## Ga3AlSbAs3 (#25)
DFT-PBEsol results
mean atomic volume: 24.2 Å^3/atom

## Cs2Sn2Br3Cl2I (#38)
DFT-HSE06 results
mean Br NN distance: 2.822 angstrom

## Zr2Ti2PbSn (#107)
MACE-MPA-0 (machine-learned potential) results
remark: without LO-TO splitting
ω_max(Γ): 231 cm-1

## La2GaSi3 (#25)
DFT-HSE06 results
remark: doubtful: differences from other cells or methods may come from unequal k-meshes, smearings or other settings
electronic density of states near the Fermi level (within about 0.2 eV): 0.400 states/eV per atom

## MgNi2AuN (#123)
SG4 results
electronic density of states near the Fermi level (within about 0.2 eV): 0.712 states/eV per atom
Voigt–Reuss–Hill shear modulus: 60.92 GPa
Hill Young's modulus EH: 163.5 GPa
elastic stiffness coefficient c11: 284.7 GPa
elastic stiffness coefficient c12: 182.7 GPa
elastic stiffness coefficient c13: 94.80 GPa

## CsNaS (#187)
DD-RSH-CAM results
computed smallest direct gap: 3.787 eV

## Pb4S2SeTe (Cm)
DFT-PBEsol results
remark: doubtful
harmonic average of the effective mass of holes over crystal directions: 0.117 m₀

## MgZn4S3Se2 (#160), +3.6% uniaxial strain along [1-100], other dimensions held
DFT-HSE06 results
computed smallest direct gap: 2.428 eV
strain energy per atom: 9.085 meV/atom
longitudinal stress in uniaxial tension (+) or compression (−): 3.637 GPa

## BaPtGa3 (I4mm)
r²SCAN+SOC results
mean atomic volume: 21.8 Å^3/atom

## HgCdS2 (Cm)
r²SCAN+rVV10 results
formation energy: -0.54 eV/atom

## In3NPAs (#44)
DFT-r2SCAN results
formation energy: -0.14 eV/atom

## CdRh2O4 (#227)
DFT-r2SCAN results
formation energy: -1.05 eV/atom

## Ag4CaP2 (R-3m)
DFT-HSE06 results
electronic density of states near the Fermi level (within about 0.2 eV): 0.031 states/eV per atom

## aluminum orthoniobate (#216)
MACE-MPA-0 (machine-learned potential) results
formation energy: -2.91 eV/atom

## Li2Be2PAs (#99)
PBEsol+D3 results
electron effective mass m*: 0.29 m₀

## marcasite-type iron diselenide (#58), at 4 GPa
DFT-r2SCAN results
remark: without LO-TO splitting
ω_max(Γ): 333 cm-1

## Mg2Zn2S3Te (#38), -1.2% uniaxial strain along [010]
DFT-HSE06 results
computed Eg: 2.01 eV

## half-Heusler HfPdSn (#216), +2.4% biaxial strain in the (111) plane
PET-OMat-S (machine-learned potential) results
mean atomic volume: 22.1 Å^3/atom
experiment: unstrained HfPdSn (F-43m): volume = 20.83 Å³/atom (diffraction)

## InGaAlAs3 (P3m1), +1.5% uniaxial strain along [0001]
PBEsol+D3(BJ) results
mean atomic volume: 24.1 Å^3/atom

## GaAlTe2 (#62)
DFT-PBEsol results
remark: doubtful
orientationally averaged electronic relative permittivity εr,∞: 14.59
κl,avg (300 K): 0.712 W/(m·K)
average lattice thermal conductivity of the isotopically pure crystal at 300 K: 0.714 W/(m·K)
long-wavelength refractive index n∞ averaged over polarisation directions: 3.820

## InGa3AlSb5 (R3m), -1% biaxial strain in the (0001) plane
DFT-HSE06 results
computed Eg: 0.52 eV

## PbCdSnS3 (P3m1), +1.5% biaxial strain in the (0001) plane, other dimensions held
DFT-HSE06 results
computed Eg: 1.02 eV

## BaLaMnO4 (I4mm)
DFT-HSE06 results
magnetization M: 0.57 μB per atom

## HfW2VC4 (#139)
DFT (LDA) results
remark: doubtful: it includes the strain energy of another functional's geometry
formation energy: -0.28 eV/atom